Calculations on Pb2STe (R-3m) with r²SCAN yield a volume per atom of 30.5 Å^3/atom.
Calculations on Li2ZnTi3O8 (P213) (-1.6% biaxial strain in the (001) plane) with r²SCAN yield a volume per atom of 10.2 Å^3/atom.
Calculations on PbSiC2 (Pmm2) with r2SCAN+rVV10 yield a volume per atom of 15.7 Å^3/atom.
Calculations on Cr2Se3 (P-31c) (+2% biaxial strain in the (0001) plane) with PBEsol yield a volume per atom of 19.7 Å^3/atom. When unstrained Cr2Se3 (R-3) is measured, the volume is 19.49 Å³/atom (diffraction).
Calculations on Pb2LaTaO6 (R-3) with SOGGA yield a volume per atom of 15.2 Å^3/atom.
With SevenNet-l3i5+D3(BJ) (machine-learned potential), we obtain for Sr2TiPtO6 (I4/m) a volume per atom of 12.2 Å^3/atom.
Calculations on FeIr3 (Pm-3m) (uniaxially strained by +2.25% along [110]) with PET-OMat-S (machine-learned potential) yield a volume per atom of 14.1 Å^3/atom.
With r²SCAN, we obtain for Au2CdSiSe2Te2 (Fmm2) a volume per atom of 28.1 Å^3/atom.